Computed values

Task: estimate the DFT (PBEsol) result for Al2PBi (space group R-3m, rhombohedral).
Answer: formation enthalpy -0.10 eV/atom

Q: What does DFT (PBEsol) give for In2AlP3 (space group P3m1, trigonal)?
A: The D_calc is 4.090 g/cm^3, the mean nearest-neighbor separation is 2.449 Å, the lattice constant a is 4.059 Å, the cell length c is 9.949 Å and the mean distance d_avg of the 4 nearest atoms from the P site is 2.487 Å.

Task: estimate the revTPSS result for CsCl-type RuAl (+2.4% biaxial strain in the (001) plane, other dimensions held).
Answer: minimum optical phonon frequency ω_min at the Γ point (imaginary modes negative) 295.4 cm^-1

Q: What does PET-MAD-S 1.6 (machine-learned potential) give for SnGe3Te4 (space group C2/m, monoclinic) (+1.6% uniaxial strain along [001])?
A: The elastic strain energy is 1.155 meV atom⁻¹ and the longitudinal stress in uniaxial tension (+) or compression (−) is 0.822 GPa.

Task: estimate the DFT (PBEsol) result for Sr2RuBiO6 (space group P4/mmm) (on the lattice of Sr2RuNbO6) (remark: doubtful).
Answer: spin polarisation in the vicinity of the Fermi level -20.83 %

Task: estimate the DFT (PBE) result for ScHf2Nb (space group Pmm2, orthorhombic) (+0.75% biaxial strain in the (001) plane).
Answer: longest Hf bond length in the first coordination shell 3.260 Å and ε_⊥ (normal to the (001) plane) -0.695 %

Q: What does MACE-MPA-0 (machine-learned potential) give for Fe7Co (space group P2/m, monoclinic)?
A: The Hill shear modulus is 99.45 GPa and the Hill-averaged Young's modulus is 258.1 GPa.

Task: estimate the SevenNet-0 (machine-learned potential) result for CdSiCS (space group P3m1, trigonal) (-1% uniaxial strain along [0001]) (remark: without LO-TO splitting).
Answer: ω_max(Γ) 674 cm^-1

Q: What does BKS (force field) give for SiO2 (space group I41/amd) (+1.5% biaxial strain in the (100) plane)?
A: The cell volume per atom is 8.4 Å3/atom.
Measurements on unstrained SiO2 (P3221) find a volume of 12.58 Å³/atom (298 K, diffraction).

Task: estimate the DFT-LDA result for GaB3N2P2 (space group P-6m2, hexagonal).
Answer: calculated min. direct gap 0.572 eV

Task: estimate the RPBE result for L12 Pd3Au (space group Pm-3m) (+2% biaxial strain in the (110) plane) (remark: doubtful).
Answer: mean magnitude of the group velocity on the Fermi surface 2.497 10⁵ m/s

Task: estimate the PET-MAD-S 1.6 (machine-learned potential) result for WMo3 (space group P4/mmm, tetragonal).
Answer: cell volume per atom 15.9 Å3/atom